First-principles data

Task: estimate the RPA@r2SCAN result for B2 PdCu in Pm-3m, #221.
Answer: E_f -0.17 eV per atom
In experiments on it, the formation enthalpy is -25.3 kJ/mol, or -0.131 eV/atom.